{"formula": "BiScO3", "sg": "R3m", "case": "on the lattice of BiFeO3", "xc": "GGA-PBEsol", "⟨dNN⟩ [angstrom]": 1.963, "Sc-site bond length averaged over the 6 nearest neighbours [angstrom]": 1.964}
{"formula": "cubic Nb", "sg": "#229", "case": "external pressure of 9 GPa", "xc": "WC", "density of electronic states g(E) within roughly 0.2 eV on either side of the Fermi level [states/eV per atom]": 1.411, "mean Fermi velocity ⟨vF⟩ [10⁵ m/s]": 5.990}
{"formula": "Cu2AlInTe4", "sg": "I-4", "xc": "PET-OMat-S (machine-learned potential)", "G_Hill [GPa]": 20.12, "modulus of elasticity (Hill average) [GPa]": 52.63, "C11 [GPa]": 62.19, "C12 [GPa]": 37.52, "C13 [GPa]": 37.52, "C33 [GPa]": 62.22}
{"formula": "monoclinic Cu₃GeO₄", "sg": "#12", "xc": "rev-vdW-DF2", "volumetric mass density [g/cm^3]": 5.492, "⟨dNN⟩ [angstrom]": 1.952, "cell length a [angstrom]": 5.400, "b lattice parameter [angstrom]": 5.370, "cell parameter along the c axis [angstrom]": 13.73, "angle between the a and c axes of the conventional cell [degrees]": 96.17}
{"formula": "orthorhombic Ti₂ZrMoSi₄", "sg": "#25", "xc": "DFT-LDA", "density of electronic states g(E) within roughly 0.2 eV on either side of the Fermi level [states/eV per atom]": 0.651}
{"formula": "Bi₂Ru₂O₇ pyrochlore", "case": "(001)-plane biaxial strain: +1%", "xc": "PET-OMat-S+D3(BJ) (machine-learned potential)", "V/N [Å3/atom]": 13}
{"formula": "manganochromite (MnCr₂O₄)", "xc": "GGA-PBE", "remark": "not the ground state", "magnetization M [μB per atom]": 1.6, "measured": "saturation moment per atom = 0.166 μB (spinel)"}
{"formula": "fcc Ir", "xc": "SCAN", "C44 [GPa]": 300.8, "Poisson's ratio νH in the Hill approximation": 0.227, "polycrystalline longitudinal elastic wave velocity vl [km/s]": 5.716, "vt (polycrystal) [km/s]": 3.395, "θD^el [K]": 469.0, "measured": "C44 = 270 GPa (0 K), Poisson's ratio = 0.26 (fcc, 298 K, annealed), longitudinal speed of sound = 5380 m/s (fcc, 293 K), transverse speed of sound = 3042 m/s (polycrystal, 293 K), Debye temperature = 420 K (calorimetric, fit of specific heat)"}
{"formula": "Ba2SnTiO6", "sg": "P4/mmm", "xc": "GGA-PBE", "remark": "without LO-TO splitting", "ω_max(Γ) [cm⁻¹]": 683}
{"formula": "NiAs-type MoN", "sg": "P63/mmc", "case": "+1.2% uniaxial strain along [0001]", "xc": "GGA-PBEsol", "density of electronic states g(E) within roughly 0.2 eV on either side of the Fermi level [states/eV per atom]": 0.468, "mean Fermi velocity ⟨vF⟩ [10⁵ m/s]": 6.985, "E_strain [meV atom⁻¹]": 2.748, "axial stress under uniaxial loading (tensile positive) [GPa]": 7.636}
{"formula": "cubic Mn3Ga", "sg": "Fm-3m", "case": "-0.5% biaxial strain in the (001) plane", "xc": "GGA-PBE", "remark": "not the ground state; doubtful", "density of electronic states g(E) within roughly 0.2 eV on either side of the Fermi level [states/eV per atom]": 1.069, "spin polarisation in the vicinity of the Fermi level [%]": -26.80}
{"formula": "hexagonal Cd₂Bi", "sg": "#191", "xc": "RPBE+SOC", "V/N [Å3/atom]": 29}
{"formula": "Ga2AlAs3", "sg": "Imm2", "xc": "MACE-MPA-0 (machine-learned potential)", "bulk modulus B0 [GPa]": 71}
{"formula": "hexagonal V₃Fe₁₂Al", "sg": "#187", "xc": "GGA-PBE", "cell length a [angstrom]": 5.058, "cell parameter along the c axis [angstrom]": 8.359}
{"formula": "Cu7Ga", "sg": "P2/m", "xc": "GGA-PBE", "volumetric mass density [g/cm^3]": 8.611, "⟨dNN⟩ [angstrom]": 2.573, "cell length a [angstrom]": 4.469, "b lattice parameter [angstrom]": 2.616, "cell parameter along the c axis [angstrom]": 8.627, "angle between the a and c axes of the conventional cell [degrees]": 100.4}
{"formula": "orthorhombic CaVCrO₄", "sg": "#74", "xc": "PET-OMat-S (machine-learned potential)", "V/N [Å3/atom]": 12}
{"formula": "tetragonal HfSnSe₄", "sg": "#82", "xc": "PBE0@PBE", "calculated lowest direct band-gap energy E_dir [eV]": 2.742}
{"formula": "hexagonal Ti₆BSi₂", "sg": "#189", "case": "(0001)-plane biaxial strain: +3%", "xc": "GGA-PBEsol", "density of electronic states g(E) within roughly 0.2 eV on either side of the Fermi level [states/eV per atom]": 0.634}
{"formula": "cubic perovskite CaZrO₃", "xc": "SevenNet-l3i5+D3(BJ) (machine-learned potential)", "V/N [Å3/atom]": 14, "measured": "volume = 12.99 Å³/atom (diffraction)"}
{"formula": "trigonal TiS₂", "sg": "#164", "case": "(0001)-plane biaxial strain: +1%", "xc": "DFT-LDA", "V/N [Å3/atom]": 18, "measured": "unstrained TiS2 (P-3m1): volume = 18.96 Å³/atom (diffraction)"}
{"formula": "CrVO4-type PVO4", "sg": "Cmcm", "case": "-1.5% biaxial strain in the (001) plane", "xc": "GGA-PBEsol", "calculated bandgap energy [eV]": 0.0}
{"formula": "cubic K2SeBr6", "sg": "Fm-3m", "xc": "HSEsol", "calculated lowest direct band-gap energy E_dir [eV]": 2.894}
{"formula": "monoclinic Sn₃Si₅", "sg": "#6", "xc": "B3LYP", "calculated lowest direct band-gap energy E_dir [eV]": 1.493}
{"formula": "TiSn₃S₈", "case": "free-standing 2D crystal, with the lattice vectors of ZrSn₃S₈", "xc": "GGA-PBEsol", "EA [eV]": 6.0}
{"formula": "monoclinic MnFeP₂S₆", "sg": "#5", "case": "[010] axis strained by +2.25%, remaining dimensions unchanged", "xc": "rev-vdW-DF2", "density of electronic states g(E) within roughly 0.2 eV on either side of the Fermi level [states/eV per atom]": 0.699, "spin polarisation in the vicinity of the Fermi level [%]": -9.87, "maximum site-projected spin moment [Bohr magnetons]": 3.971, "E_strain [meV atom⁻¹]": 2.482, "axial stress under uniaxial loading (tensile positive) [GPa]": 1.993}
{"formula": "trigonal TiMo₂AlCo₈", "sg": "#156", "xc": "SevenNet-l3i5 (machine-learned potential)", "wavenumber of the lowest-lying optical phonon at the Brillouin zone centre (negative if imaginary) [cm⁻¹]": 26.33}
{"formula": "Mg3SnSi2N6", "sg": "P31m", "case": "-1% biaxial strain in the (11-20) plane", "xc": "rSCAN", "calculated lowest direct band-gap energy E_dir [eV]": 0.722}
{"formula": "orthorhombic In₂GaP₃", "sg": "#44", "case": "+1.5% uniaxial deformation along [100]", "xc": "GW (G₀W₀@PBEsol)", "calculated lowest direct band-gap energy E_dir [eV]": 1.622}
{"formula": "Sc2Ti2O7", "sg": "C2/m", "case": "+1.5% biaxial strain in the (010) plane", "xc": "GGA-PBE", "electron band mass [m₀]": 3.14}
{"formula": "tetragonal InNbO₄", "sg": "#115", "case": "external pressure of 2 GPa", "xc": "GGA-PBEsol", "remark": "doubtful", "electron band mass [m₀]": 0.67}
{"formula": "trigonal HfZr₃N₄", "sg": "#164", "xc": "GGA-PBEsol", "cell length a [angstrom]": 3.153, "cell parameter along the c axis [angstrom]": 21.71, "volumetric mass density [g/cm^3]": 9.028, "⟨dNN⟩ [angstrom]": 2.265, "minimum first-shell coordination distance d_min of Hf [angstrom]": 2.252, "distance from hafnium to the furthest atom in its first coordination sphere [angstrom]": 2.254}
{"formula": "tetragonal Ba₂FeNbO₆", "sg": "#123", "case": "treated as non-magnetic", "xc": "GGA-PBE", "remark": "doubtful", "density of electronic states g(E) within roughly 0.4 eV on either side of the Fermi level [states/eV per atom]": 0.560, "total energy with respect to the ferromagnetically initialised solution [meV per Fe atom]": 989.7}